Crystal; Space group; Case; Method; Remark; Result; measured
Ga4PBiSb2; R3m; -; PET-MAD-S 1.6 (machine-learned potential); -; mean atomic volume 27.4 Å^3/atom; -
AgAu3In2Y2; No. 115; -; r²SCAN; -; mean atomic volume 21.0 Å^3/atom; -
MgInZr8Au2; I4/mmm; -; MACE-MPA-0 (machine-learned potential); -; enthalpy of formation -0.28 eV/atom; -
CaLa2Te3; No. 164; [0001], [1-100] shear strain component = +3.6%; GGA-PBEsol; -; lowest Γ-point phonon frequency excluding acoustic modes (imaginary reported as negative) 69.73 cm-1; -
Ir2Rh; Immm; -; GGA-PBEsol; -; mean atomic volume 13.8 Å^3/atom; -
CuIrRu; No. 129; -; GGA-PBEsol; -; bulk modulus B0 272 GPa; -
C3Mo2Ti2; No. 12; (001)-plane biaxial strain: +0.75%; GGA-PBEsol; -; mean atomic volume 11.2 Å^3/atom; -
LaNiRh; No. 74; -; PET-OMat-S (machine-learned potential); -; mean atomic volume 17.7 Å^3/atom; -
GePdSi; No. 107; -; r²SCAN; -; enthalpy of formation 0.10 eV/atom; -
AgI6InNaY; No. 146; -; r2SCAN+rVV10+SOC; -; electron effective mass m* 1.07 m0; -
CNb; No. 63; at the lattice parameters of NbB; PET-OMat-S (machine-learned potential); -; lowest Γ-point phonon frequency excluding acoustic modes (imaginary reported as negative) 128.4 cm-1; -
AgAuCo2Si4Sr2; No. 21; -; r²SCAN; -; magnetic moment per atom 0.31 μB/atom; -
CGeSi; No. 156; -; r²SCAN; -; mean atomic volume 14.0 Å^3/atom; -
Ge2LaNi2Zr; No. 164; -; r²SCAN; without LO-TO splitting; top zone-centre optical mode 239 cm-1; -
Hf2SnGeO8; C222; -; HSE; -; calculated minimum direct band gap 4.845 eV; -
2H β-GaSe; -; -; r2SCAN+D3(BJ); -; "average κL at 300 K 18.38 W/(m K); basal-plane (⊥ c) lattice thermal conductivity at T = 300 K 26.61 W/(m K); κph ∥ c at 300 K 1.919 W/(m K); average lattice thermal conductivity of the isotopically pure crystal at 300 K 19.40 W/(m K)"; GaSe (P-6m2): thermal conductivity = 16.2 W/(m K) (single crystal, in the basal plane, 300 K, read from curves of Guseinov & Rasulov 1966), thermal conductivity = 2 W/(m K) (single crystal, along c, 300 K, read from curves of Guseinov & Rasulov 1966)
S3Se3Sn2Zr; No. 156; -; rVV10; -; "directional harmonic mean hole mass ⟨1/mh*⟩⁻¹ 0.643 m0; Voigt–Reuss–Hill shear modulus 20.07 GPa; Young's modulus (Voigt–Reuss–Hill average) 50.74 GPa; elastic modulus C11 108.2 GPa; elastic modulus C12 29.30 GPa"; -
CeHIO; No. 166; -; HSE06+D3(BJ); -; "calculated minimum direct band gap 1.782 eV; directional harmonic mean hole mass ⟨1/mh*⟩⁻¹ 1.026 m0; Voigt–Reuss–Hill shear modulus 34.88 GPa; Young's modulus (Voigt–Reuss–Hill average) 86.46 GPa; elastic modulus C11 168.4 GPa; elastic modulus C12 35.00 GPa"; -
AlMo3Nb3Sn; No. 146; -; HSE; -; D(E) averaged from about 0.2 eV below to about 0.2 eV above EF 0.274 states/eV per atom; -
Sb2Sn2Sr; No. 166; -; HSE; doubtful: it includes the strain energy of another functional's geometry; enthalpy of formation -0.39 eV/atom; -
As2Nb5P4Ta; No. 44; (001)-plane biaxial strain: -3%; GGA-PBEsol; -; lowest Γ-point phonon frequency excluding acoustic modes (imaginary reported as negative) 58.22 cm-1; -
Sb2TaTi5; No. 115; -; LDA; -; mean atomic volume 16.8 Å^3/atom; -
weberite-type La3O7Ta; -; +1% strain along [100], no Poisson relaxation; GGA-PBEsol; -; "lowest Γ-point phonon frequency excluding acoustic modes (imaginary reported as negative) -38.67 cm-1; ⟨ε∞⟩ 4.910; n_avg (long-wavelength limit, mean over directions) 2.216"; -
K2HgSnSe4; I-42m; +3% biaxial strain in the (001) plane; SG4; -; mean atomic volume 29.5 Å^3/atom; unstrained K2HgSnSe4 (I-42m): volume = 28.27 Å³/atom (diffraction)
Ge3Pb4Sn; No. 160; -; r²SCAN; without LO-TO splitting; top zone-centre optical mode 230 cm-1; -
Al2PAs; P3m1; +1.5% uniaxial strain along [0001]; GGA-PBEsol; -; "lowest Γ-point phonon frequency excluding acoustic modes (imaginary reported as negative) 85.49 cm-1; ⟨ε∞⟩ 8.960; n_avg (long-wavelength limit, mean over directions) 2.993"; -
AuC2K; No. 131; under biaxial strain of +2.4% in the (001) plane, other dimensions fixed; r2SCAN+rVV10; -; "E_strain 19.25 meV/atom; mean in-plane normal stress in the tension-positive convention 5.091 GPa"; -
Al2NbRu3; No. 65; -; GGA-PBEsol; -; enthalpy of formation -0.62 eV/atom; -
La2MgCd; P4/mmm; -; TM; -; mean atomic volume 29.7 Å^3/atom; -
O4SiSr2; No. 139; -; PBEsol+D3; -; mean atomic volume 11.7 Å^3/atom; -
Ba2MgF6; I4/mmm; +1.5% biaxial strain in the (001) plane; PET-MAD-S 1.6+D3(BJ) (machine-learned potential); -; "E_strain 2.659 meV/atom; mean in-plane normal stress in the tension-positive convention 1.868 GPa"; -
CdMgO4V; No. 8; -; HSE12; -; calculated VBM–CBM gap 3.89 eV; -